First-principles data

Compound	Symmetry	Case	experiment	Method	Remark	Result
Ta2VN3	P-62c	-	-	PET-OMat-S (machine-learned potential)	-	enthalpy of formation -1.1 eV/atom
CdI2-type HfSe<sub>2</sub>	-	uniaxially strained by +1% along [0001]	unstrained HfSe2 (P-3m1): band gap = 1.13 eV	HSE06+D3(BJ)	-	theoretical band gap E<sub>g</sub> 1.1 eV
Zr2PtS6	P-3m1	+1% uniaxial strain along [1-100]	-	HSE06+D3	-	unit cell dimension a 3.633 Å; unit-cell edge length c 17.18 Å; density 4.848 g/cm3; average nearest-neighbor distance 2.493 Å; minimum first-shell coordination distance d<sub>min</sub> of Pt 2.390 Å; longest center-to-vertex distance in the Pt coordination polyhedron 2.397 Å
ordered Sc<sub>0.5</sub>In<sub>0.5</sub>N	P-4m2	+1.5% [001] uniaxial strain, lateral dimensions fixed	-	DFT (PBEsol)	-	strain energy 1.491 meV/atom; uniaxial normal stress (compression negative) 2.474 GPa
TiNbNi<sub>2</sub>Zn<sub>2</sub>	P-3m1	at 5 gigapascals	-	hybrid DFT (HSE06)	-	minimum optical phonon frequency ω<sub>min</sub> at the Γ point (imaginary modes negative) 100.6 cm^-1
AlBAs<sub>2</sub>	R3m	uniaxially strained by -2% along [1-100]	-	CHGNet 0.3.0 (machine-learned potential)	doubtful: it relaxed to a cell whose proportions differ from the given one's by over 8%	minimum optical phonon frequency ω<sub>min</sub> at the Γ point (imaginary modes negative) 61.67 cm^-1
ErZnAsO	R-3m	-	-	SevenNet-0 (machine-learned potential)	-	C<sub>44</sub> 30.95 GPa; Poisson's ratio (Voigt–Reuss–Hill average) 0.324; longitudinal sound velocity v<sub>l</sub> (polycrystalline) 4.028 km s⁻¹; polycrystalline transverse sound velocity 2.056 km s⁻¹; θ<sub>D</sub> from elastic constants 264.5 K
Nb<sub>4</sub>Ti<sub>3</sub>Mo<sub>2</sub>	P-3m1	-	-	MACE-MPA-0 (machine-learned potential)	-	enthalpy of formation 0.0 eV/atom
PdAuZn	I4mm	-	-	SOGGA11	-	enthalpy of formation -0.3 eV/atom
Pd<sub>9</sub>Mg<sub>2</sub>Cd	P-3m1	-	-	WC	-	average DOS within approximately ±0.4 eV of the Fermi level 0.857 states/eV per atom
wurtzite InP	P63mc	-1.6% biaxial strain in the (11-20) plane	-	DFT (r2SCAN)	-	(11-20) out-of-plane strain 1.240 %
ZnSe	P3m1	(0001)-plane biaxial strain: +3%	-	DFT (r2SCAN)	-	(0001) out-of-plane strain -1.730 %
ScNbO<sub>4</sub>	C2/m	-	-	DFT-LDA	-	ΔE relative to P2/c 26.36 meV/atom
SnO	Pmn2<sub>1</sub>	-	-	DFT-LDA	doubtful: it relaxed to a cell whose proportions differ from the given one's by over 8%	minimum optical phonon frequency ω<sub>min</sub> at the Γ point (imaginary modes negative) 99.48 cm^-1
InGa<sub>2</sub>AlP<sub>4</sub>	P3m1	-	-	DFT (r2SCAN)	-	theoretical E<sub>g</sub>^dir 1.436 eV
LaCuPdIn	R3m	-	-	DFT (r2SCAN)	-	enthalpy of formation -0.6 eV/atom
LiTaF6	Fm-3m	-	-	RPA@r2SCAN	-	enthalpy of formation -3.3 eV/atom
Rh<sub>2</sub>SbAsSe<sub>2</sub>	P2<sub>1</sub>	-	-	hybrid DFT (HSE06)	-	enthalpy of formation -0.8 eV/atom
B1 SrS	-	-	bulk modulus = 58 GPa	PET-OMAD-S (machine-learned potential)	-	bulk modulus K 51 GPa
Ir2PbGe	P-6m2	-	-	rev-vdW-DF2	-	maximum phonon frequency at Γ (simulation cell) 208.7 cm^-1; energy relative to the composition-weighted average of IrPb and IrGe in their P63/mmc forms 67.45 meV/atom
Ti<sub>3</sub>Mo<sub>3</sub>Al<sub>2</sub>	Pmm2	-	-	TM	doubtful: it includes the strain energy of another functional's geometry	enthalpy of formation -0.2 eV/atom
Nb<sub>3</sub>Au<sub>2</sub>	I4/mmm	(001)-plane biaxial strain: -1.2%	unstrained Nb3Au2 (I4/mmm): volume = 17.34 Å³/atom (diffraction)	mBEEF	-	V/N 17 Å^3/atom
Cu<sub>5</sub>Ge	R32	(0001)-plane biaxial strain: +2.4%	-	r2SCAN-L	-	V/N 13 Å^3/atom
TiNbNi	Ima2	-	-	DFT (PBEsol)	without LO-TO splitting	ω<sub>max</sub>(Γ) 329 cm^-1